{"compound": "Ti₆Ga₂O (titanium gallium oxide)", "space_group": "P3̄m1, No. 164", "method": "MACE-MPA-0 (machine-learned potential)", "remark": "without LO-TO splitting", "highest zone-center phonon frequency [cm⁻¹]": 477}
{"compound": "intermetallic LiRh₂Mg", "space_group": "Fm3̄m, No. 225", "method": "optB86b-vdW", "remark": "without LO-TO splitting", "highest zone-center phonon frequency [cm⁻¹]": 415}
{"compound": "Ru₂O₃ (ruthenium oxide)", "space_group": "R3̄c, No. 167", "method": "GFN1-xTB (tight binding)", "remark": "without LO-TO splitting", "highest zone-center phonon frequency [cm⁻¹]": 437}
{"compound": "Ga₅P₂AsSb₂", "space_group": "R3m, No. 160", "method": "r2SCAN", "remark": "without LO-TO splitting", "highest zone-center phonon frequency [cm⁻¹]": 358}
{"compound": "half-Heusler HfPtGe", "system": "under an applied pressure of 15 GPa", "method": "r2SCAN", "remark": "without LO-TO splitting", "highest zone-center phonon frequency [cm⁻¹]": 211}
{"compound": "LaIrPoO6", "space_group": "P312", "method": "HSE06", "remark": "without LO-TO splitting", "highest zone-center phonon frequency [cm⁻¹]": 674}
{"compound": "tetragonal SiS₂", "system": "+0.8% isotropic strain within the (001) plane", "method": "PBEsol", "remark": "without LO-TO splitting", "highest zone-center phonon frequency [cm⁻¹]": 540, "experiment": "unstrained SiS2 (bulk chain structure of edge-sharing tetrahedra, Ibam): highest zone-centre phonon 630 cm⁻¹ (Raman)"}
{"compound": "Si4Ge3Sn", "space_group": "Cm", "system": "-2% biaxial strain in the (001) plane", "method": "PBEsol", "remark": "without LO-TO splitting", "highest zone-center phonon frequency [cm⁻¹]": 498}
{"compound": "Ga2AlInAs3Sb", "space_group": "Cm", "system": "+1% biaxial strain in the (100) plane", "method": "PET-OMat-S (machine-learned potential)", "remark": "without LO-TO splitting", "highest zone-center phonon frequency [cm⁻¹]": 326}
{"compound": "In6P5As", "space_group": "Pmm2", "method": "PET-OMAD-S (machine-learned potential)", "remark": "without LO-TO splitting", "highest zone-center phonon frequency [cm⁻¹]": 333}
{"compound": "In3BN3P", "space_group": "P3m1", "system": "-2% biaxial strain in the (11-20) plane", "method": "PBEsol", "remark": "without LO-TO splitting", "highest zone-center phonon frequency [cm⁻¹]": 940}
{"compound": "AuGeAs", "space_group": "P3m1, No. 156", "method": "PET-OMAD-S (machine-learned potential)", "remark": "without LO-TO splitting", "highest zone-center phonon frequency [cm⁻¹]": 146}
{"compound": "MgCd4SSe4", "space_group": "Imm2", "method": "r2SCAN", "remark": "without LO-TO splitting", "highest zone-center phonon frequency [cm⁻¹]": 323}
{"compound": "Au6As2O6SeS", "space_group": "R3", "system": "on the lattice of Ag6As2O6SeS", "method": "r2SCAN", "remark": "without LO-TO splitting", "highest zone-center phonon frequency [cm⁻¹]": 1077}
{"compound": "SeO₂", "space_group": "Pmc2₁, No. 26", "method": "PET-OMat-S+D3(BJ) (machine-learned potential)", "remark": "without LO-TO splitting", "highest zone-center phonon frequency [cm⁻¹]": 885}
{"compound": "intermetallic ZrFe₄Au", "space_group": "F4̄3m, No. 216", "system": "-1.5% isotropic strain within the (001) plane", "method": "MACE-MPA-0 (machine-learned potential)", "remark": "without LO-TO splitting", "highest zone-center phonon frequency [cm⁻¹]": 228}